Computed values

According to rSCAN, rhombohedral RbBrCl₂ (space group R-3m, rhombohedral) (-1% biaxial strain in the (0001) plane) has an electron effective mass of 1.09 m_e.
According to PBEsol+DMFT, Fe6MnGe (space group P4/mmm) has a largest lasting moment of a d shell in the paramagnet of 2.364 μB and a largest instantaneous moment of a d shell of 2.886 μB.
According to HLE16, orthorhombic Rb₂FeSe₂ (space group Ibam, orthorhombic) has a largest spin moment on one atom of 3.371 μB.
According to PET-OMat-S (machine-learned potential), rhombohedral BaLa₂Cu (space group R-3m, rhombohedral) (remark: doubtful: it relaxed to a cell whose proportions differ from the given one's by over 8%) has an elastic constant C11 of 21.89 GPa, an elastic constant C12 of 15.00 GPa, an elastic constant C13 of 14.40 GPa, an elastic constant C33 of 30.74 GPa and an elastic constant C44 of 5.76 GPa.
At the HSEsol level, cubic LiZrCoSi (space group F-43m, cubic) shows an elastic constant C44 of 110.7 GPa, a Poisson's ratio (Hill average) of 0.240, a longitudinal speed of sound in a polycrystal of 7.073 km/s, a transverse speed of sound in a polycrystal of 4.137 km/s and an elastic Debye temperature of 586.3 K.
At the DFT (PBEsol) level, trigonal Cd₆SSe₄Te (space group P3m1, trigonal) shows a calculated band gap of 0.00 eV.
At the HISS level, orthorhombic Mo₂WPt₆Cu₃ (space group Cmmm, orthorhombic) (+1% biaxial strain in the (001) plane) shows a density of states within about 0.4 eV of the Fermi level of 0.363 states/eV per atom.
At the r2SCAN meta-GGA level, orthorhombic MnCo (space group Pnma, orthorhombic) (remark: doubtful: a missing or small moment may come from starting with too little spin, or none) shows a formation energy of 0.35 eV/atom.
According to MACE-MPA-0 (machine-learned potential), monoclinic InAl₂B₂As₅ (space group C2, monoclinic) (Cm order with 53% unlike pairs) has an energy relative to the Cm order with 37% unlike pairs of -27.80 meV/atom.
According to HSE06 hybrid DFT, tetragonal Pd₆NiBi (space group P4/mmm, tetragonal) (remark: doubtful: the run may have ended in a false, metastable or unconverged electronic or spin state) has a density of states within about 0.2 eV of the Fermi level of 0.405 states/eV per atom, a spin polarisation near the Fermi level of -27.30 % and a largest spin moment on one atom of 1.578 μB.
At the HSE06 hybrid DFT level, Hg3ZnSTe3 (space group R3m) (+5.4% shear strain between [11-20] and [0001]) (remark: doubtful: the cell may not be fully relaxed) shows a calculated smallest direct gap of 0.542 eV.
According to MACE-MPA-0+D3(BJ) (machine-learned potential), tetragonal AgBGeSe₄ (space group I-4, tetragonal) (remark: without LO-TO splitting) has a highest zone-center phonon of 514 cm-1.
At the rev-vdW-DF2 level, hexagonal titanium disulfide (space group P6₃/mmc, hexagonal) shows a density of states within about 0.2 eV of the Fermi level of 0.376 states/eV per atom, a shear modulus (Hill average) of 18.89 GPa, a Young's modulus (Hill average) of 49.84 GPa, an energy relative to the octahedral (1T) structure of 153.6 meV/atom and a Poisson's ratio (Hill average) of 0.319.
According to DFT (PBEsol), rhombohedral CoRhF₆ (space group R-3, rhombohedral) has a formation energy of -1.65 eV/atom.
At the DD-PBE0 level, CSe2 (space group Pbcn) shows a calculated band gap of 4.20 eV.
According to DFT (PBEsol), monoclinic MgSbTe₂Br (space group C2/m, monoclinic) (on the lattice of MgSbTe2I) has a bulk modulus of 18 GPa.
According to r2SCAN meta-GGA, Al3NbO7 (space group Pnma) has a lowest optical phonon at the zone centre (negative if imaginary) of -43.86 cm⁻¹, a mean electronic relative permittivity of 3.424 and a long-wavelength refractive index (mean over directions) of 1.850.
At the r2SCAN meta-GGA level, Sr2BiI (space group P4/mmm) shows a volume of 39.7 Å³/atom.
At the PET-MAD-S 1.6 (machine-learned potential) level, hexagonal Zr₄SiCdC₂ (space group P-6m2, hexagonal) shows a lowest optical phonon at the zone centre (negative if imaginary) of 61.18 cm⁻¹.
At the DFT (PBEsol) level, hexagonal Mn₃N (space group P-6m2, hexagonal) shows a volume of 9.0 Å³/atom.
At the B3PW91 level, monoclinic C₁₄H₈Se₂ (space group P2₁/c, monoclinic) (+2% biaxial strain in the (100) plane) shows a calculated band gap of 3.63 eV.
According to PET-MAD-S 1.6 (machine-learned potential), hexagonal CsPo (space group P6₃/mmc, hexagonal) has a formation energy of -0.96 eV/atom.
According to DFT (PBEsol), Sr2TeSe2 (space group I4/mmm) (at 2 GPa) has a volume of 28.3 Å³/atom.
When unstrained GaSe (P63/mmc) is measured, the volume is 24.24 Å³/atom (diffraction). According to r2SCAN+D3(BJ), β-gallium selenide (+1% uniaxial strain along [0001]) has a volume of 24.7 Å³/atom.